DFT results

formula; symmetry; method; remark; result; measured
Fe2Co3Al; P-3m1; r2SCAN; -; volume 11 Å³ per atom; -
TbMgCo4 (331) surface; F-43m; r2SCAN; -; surface energy 1.7 J/m²; -
Hf5ZnSb3 (0001) surface; P6_3/mcm; r2SCAN; -; work function 3.5 eV; -
B1 MgO; -; r2SCAN+U; -; formation energy -3.0 eV per atom; formation enthalpy -601.6 kJ/mol (298 K, microcrystal)
Ni2PdP; Cmcm; r2SCAN; -; volume 12 Å³ per atom; -
Gd2Mo2O7; Fd-3m; r2SCAN; the magnetic order is undecided; "largest atomic moment 6.85 μB; magnetisation 1.51 T; size of the spin polarisation at Fermi level 100 %; lead of parallel spins over the best other order 0.0 meV per magnetic atom"; ordered moment 5.7 μB (for Gd, 1.7 K, neutron powder diffraction), saturation moment per atom 1.436 μB (cubic pyrochlore, powder, 2.5 K, magnetisation)
Ru3PdGa4 (110) surface; P4/mmm; r2SCAN; -; surface energy 1.7 J/m²; -
BaSi4O9; P-6c2; HSE06; -; computed band gap 6.2 eV; -